According to r²SCAN, the (010) surface of GaAlAs2 in Cm (8.0 Å film) has a calculated band gap of 1.92 eV. At the PBE+D3(BJ) level, a sheet of HfSnSe2Te2 in Pm (2 layers) shows a calculated band gap of 0.00 eV. At the HSE06@PBE level, trigonal CaZn₂As₂ (10-11) in #164 (film thickness 12.9 Å) shows a calculated band gap of 1.46 eV. At the PBE+D3 level, trigonal AgAuCuSn (11-20) in #156 (film thickness 6.3 Å) shows a calculated band gap of 0.00 eV. According to PBEsol, monoclinic InGa₂AlP₄ (010) in #8 (film thickness 9.8 Å) has a calculated band gap of 1.51 eV. Experiment gives AgGaS2 (I-42d) a band gap of 2.56 eV. According to LDA, chalcopyrite AgGaS₂ has a calculated band gap of 0.72 eV. According to HSEsol, O3-type NaCrS₂ (11-20) in #166 (film thickness 7.1 Å) has a calculated band gap of 1.46 eV. Measurements on bulk InGaS3 (P61) find a band gap of 2.73 eV (imaging spectroscopic ellipsometry). According to LDA, monoclinic InGaS₃ (110) in #12 (film thickness 11.0 Å) (remark: doubtful: the gap is so narrow that the bands may be crossed or inverted) has a calculated band gap of 0.13 eV. According to PW91, a (11-20) film of TaC (about 8 Å thick, with W for the outermost Ta) has a calculated band gap of 0.00 eV. According to PBE0@PBE, a sheet of WMoS3Se in Cm (1 layer) has a calculated band gap of 3.04 eV. According to rev-vdW-DF2, monoclinic SnPtS₂Se₂ in #6 has a calculated band gap of 0.33 eV. Experimentally, bulk BaSi2 (orthorhombic, BaSi2 type, Pnma) has a band gap of 1.3 eV (300 K, indirect; one of two listed values). According to PBE, the (110) surface of BaSi2 in I41/amd (5.0 Å film) has a calculated band gap of 0.00 eV.